Simulation summary

compound  space group  case  functional  remark  result  observed
SrSnO3  Imma  S substituting for O (3-fold site), 2.78% S  HSE06 hybrid DFT  -  computed width of the largest electronic gap close to EF 3.002 eV; computed HOMO-LUMO energy gap ΔEHL 3.002 eV  undoped SrSnO3 (orthorhombic, Pnma): optical gap = 3.88 eV (powder, UV-Vis reflectance)
Ge8SSe3Te4  Pm  neutral Ge vacancy (V_Ge) (site 4 of 8), supercell of 32 atoms  r²SCAN+rVV10  -  computed width of the largest electronic gap close to EF 0.585 eV; computed HOMO-LUMO energy gap ΔEHL 0.000 eV  -
RbC3O3  C2/m  neutral C interstitial, 28-atom cell  HSE06 hybrid DFT  doubtful  computed width of the largest electronic gap close to EF 0.910 eV  -
MgGa4O7  C2/c  Zn substitutional on Mg (Zn_Mg), sublattice concentration 1/4  r²SCAN-L  -  computed width of the largest electronic gap close to EF 2.834 eV; computed HOMO-LUMO energy gap ΔEHL 2.834 eV  -
InAl5Sb6  Cm  Te substitutional on Sb (Te_Sb) (site 6 of 6), sublattice concentration 1/18  HSE06 hybrid DFT  -  computed width of the largest electronic gap close to EF 1.304 eV; computed HOMO-LUMO energy gap ΔEHL 0.000 eV  -
BeCN2  I-42d  Zn substitutional on Be (Zn_Be), sublattice concentration 1/12  HISS  -  computed width of the largest electronic gap close to EF 6.341 eV; computed HOMO-LUMO energy gap ΔEHL 6.341 eV  -
B4PAs2Sb  Cm  S substituting for As (site 1 of 2), 1 in 12  HSE06 hybrid DFT  -  computed width of the largest electronic gap close to EF 1.277 eV; computed HOMO-LUMO energy gap ΔEHL 0.000 eV  -
Ba3SrTa2O9  P-3m1  Y substituting for Ta, 1 in 4  r2SCAN meta-GGA  -  computed width of the largest electronic gap close to EF 2.951 eV; computed HOMO-LUMO energy gap ΔEHL 0.492 eV  -
wurtzite-stannite CZTS  -  Nb substitutional on Sn (Nb_Sn), sublattice concentration 1/4  evGW0@r²SCAN  -  computed width of the largest electronic gap close to EF 0.603 eV  -
RbErO2  R-3m  Zr substitutional on Er (Zr_Er), sublattice concentration 1/7  HSE06 hybrid DFT  -  computed width of the largest electronic gap close to EF 5.036 eV; computed HOMO-LUMO energy gap ΔEHL 0.000 eV  -
Pb4SnSe5  C2/m  -  r2SCAN meta-GGA  -  computed width of the largest electronic gap close to EF 0.413 eV; computed HOMO-LUMO energy gap ΔEHL 0.413 eV  -
Mg5Zn3Se8  Cmm2  -  revTPSS  -  computed width of the largest electronic gap close to EF 2.236 eV; computed HOMO-LUMO energy gap ΔEHL 2.236 eV  -
Y3Ag3SnSe8  R-3m  Pt substituting for Ag, 1 in 6  HSE06 hybrid DFT  -  computed width of the largest electronic gap close to EF 0.418 eV; computed HOMO-LUMO energy gap ΔEHL 0.000 eV  -
cinnabar-type mercury telluride  -  Mg substitutional on Hg (Mg_Hg), sublattice concentration 1/12  rev-vdW-DF2  -  computed width of the largest electronic gap close to EF 0.654 eV; computed HOMO-LUMO energy gap ΔEHL 0.654 eV  undoped HgTe (phase not stated): band gap = 0.0 eV (zero-gap material)
β-lutetium pyrosilicate  -  Sn substitutional on Si (Sn_Si), sublattice concentration 1/6  optB88-vdW  -  computed width of the largest electronic gap close to EF 4.243 eV; computed HOMO-LUMO energy gap ΔEHL 4.243 eV  undoped Lu2Si2O7 (C2/m): optical gap = 7.15 eV (10 K, exciton peak in synchrotron VUV luminescence excitation)
InGeTe  R-3m  Al substitutional on In (Al_In), sublattice concentration 1/8  HSE06+D3(BJ)  -  computed width of the largest electronic gap close to EF 0.347 eV; computed HOMO-LUMO energy gap ΔEHL 0.347 eV  -